DFT results

In experiments on unstrained WS2 (3R, R3m), the optical gap is 2.07 eV. Calculations on 3R-WS2 in R3m (+1.5% uniaxial strain along [1-100], other dimensions held) with HSE06+D3 yield a computed energy gap of 1.64 eV. With AM05, we obtain for trigonal Au1 Cu1 Pd2 Sn2 in P3m1 a formation enthalpy of -0.30 eV atom⁻¹. Calculations on tetragonal Pt6 Sn1 Ta1 in P4/mmm with PET-OMat-S (machine-learned potential) yield a B0 of 207 GPa. Calculations on tetragonal Fe1 Mn4 Ni4 Pt1 in P4mm with MACE-MPA-0 (machine-learned potential) yield a B0 of 138 GPa. Calculations on rhombohedral Be1 Te7 Zn6 in R3 with WC yield a computed minimum direct band gap of 1.570 eV. Calculations on orthorhombic C1 Ge1 Si1 in Ima2 (P = 3 GPa) with DFT (r2SCAN) yield a density of states within about 0.2 eV of the Fermi energy of 0.339 states/eV per atom. With hybrid DFT (HSE06), we obtain for cubic C1 Ga1 Ru3 in Pm-3m a B0 of 284 GPa. Calculations on hexagonal molybdenum disulfide in P-6m2 (P = 2 GPa) with DSH yield a computed energy gap of 1.43 eV. With HSE06+D3(BJ), we obtain for hexagonal S2 Se6 V1 W3 in P-6m2 a net magnetization of 0.08 μ_B/atom. With DFT (r2SCAN), we obtain for monoclinic Au1 Pd3 Ti4 in Pm (cell parameters taken from Zr4Pd3Au) an avg. NN distance rNN of 2.748 Å and a mean distance d_avg of the 7 nearest atoms from the Ti site of 2.855 Å. Calculations on cubic F6 In2 Mn1 Zn1 in Fm-3m (-3% uniaxial deformation along [110], cell otherwise fixed) with DFT (PBEsol) yield a maximum site-projected spin moment of 4.515 μ_B, a magnetocrystalline anisotropy per atom (positive favours an easy axis over an easy plane) of 0.000 meV/atom, an E_MCA/V (easy axis positive) of -0.002 MJ/m³, an orbital magnetic moment of the most magnetic element of 0.000 μ_B, a ΔE vs. the undeformed cell of 5.747 meV/atom and an applied uniaxial stress (σ > 0 for tension) of -3.675 GPa. Measurements on unstrained UCu2Si2 (I4/mmm) find a band gap of 0 eV (a metal, no gap). Calculations on UCu2Si2 in P4/nmm (+3% biaxial strain in the (100) plane) with hybrid DFT (HSE06) yield a computed energy gap of 0.00 eV.